Calculated properties

Sr6RhCu5As6 (No. 189) by HSE06 => volume 23 Å³/atom
Co15V(TeO3)8F16 (No. 1) by r²SCAN+U => volume 13 Å³/atom
Sr7ZnSn8O24 (P-4m2) by r²SCANh => volume 13 Å³/atom
BSBr (No. 29) by HSE06+D3 => volume 19 Å³/atom; vs lab value: BSBr (P21/c): volume = 26.09 Å³/atom (diffraction)
Tc23Ni6Pd15 (Pm) by r2SCAN => volume 14 Å³/atom
KSrHfTaN4 (No. 10) by r2SCAN => volume 14 Å³/atom
MnIr2Al4 (No. 139), spin-restricted by r2SCAN => volume 13 Å³/atom
LiMgTiSbO6 (R3) by r2SCAN => volume 11 Å³/atom
Pr3CBr5 (No. 12) by r²SCAN+rVV10 => volume 30 Å³/atom
CaNi48Rh15 (P-6m2) by r2SCAN => volume 12 Å³/atom
Mg3Si4H4Br6 (No. 164) by r2SCAN => volume 23 Å³/atom
CsK3Mg4F12 (Cmcm) by r2SCAN => volume 14 Å³/atom